| Compound | Space group | System | Functional | Remark | Result | measured |
|---|---|---|---|---|---|---|
| SrTiPd2Al | I-4m2 | - | GGA-PBEsol | without LO-TO splitting | ω_max(Γ) 293 cm⁻¹ | - |
| orthorhombic Hg2BeSeTe2 | Imm2 | at 3 GPa | GGA-PBEsol | without LO-TO splitting | ω_max(Γ) 446 cm⁻¹ | - |
| tetragonal Ag2Cu | I4/mcm | - | r²SCAN | - | lowest zone-center optical phonon frequency (negative if imaginary) 54.91 cm⁻¹ | - |
| trigonal WHfNbO6 | P312 | - | r²SCAN | - | heat of formation -2.61 eV per atom | - |
| rhombohedral Rb2MgC2O6 | R-3m | - | r²SCAN | without LO-TO splitting | ω_max(Γ) 1428 cm⁻¹ | - |
| SbAl3P4 | P3m1 | - | SG4 | without LO-TO splitting | ω_max(Γ) 447 cm⁻¹ | - |
| orthorhombic YGeNO2 | Imma | - | GGA-PBEsol | - | hole eff. mass (directional harmonic avg.) 0.725 mₑ | - |
| tetragonal TiMnIr8 | P4/m | - | r²SCAN | - | heat of formation -0.36 eV per atom | - |
| K5H4F | R-3m | - | r²SCAN | - | electron effective mass m* 0.56 mₑ | - |
| HfZr2 | P6/mmm | -1% biaxial strain in the (0001) plane | SevenNet-l3i5 (machine-learned potential) | - | lowest zone-center optical phonon frequency (negative if imaginary) 27.61 cm⁻¹ | - |
| NiSi2 | Fm-3m | +3% uniaxial strain along [110], other dimensions held | BEEF-vdW | - | DOS near E_F (about ±0.2 eV) 0.317 states/eV per atom; average Fermi velocity 6.837 10⁵ m/s; directionally averaged bare plasma frequency 5.796 eV; direction-averaged resistivity scaling figure of merit (ρ_0λ) 12.01 10⁻¹⁶ Ω m²; strain energy 7.518 meV/atom; σ_uniaxial (tensile > 0) 5.761 GPa | unstrained NiSi2 (Fm-3m): plasma energy = 4.6 eV (Drude fit to optical constants) |
| tetragonal Rb2BeO2 | I4/mmm | - | MACE-MPA-0 (machine-learned potential) | - | volume per atom 22.0 Å^3/atom | - |
| Rb2Na3LiH6 | C2 | - | GGA-PBEsol | - | volume per atom 16.8 Å^3/atom | - |
| cubic CrAg3Te4 | P-43m | - | BLYP | - | calculated band gap 0.00 eV | - |
| hexagonal Y2Ag2Te | P-6m2 | - | MN15-L | - | DOS near E_F (about ±0.2 eV) 0.948 states/eV per atom | - |
| IrSi2 | Pnnm | - | WC | - | DOS near E_F (about ±0.2 eV) 0.334 states/eV per atom | - |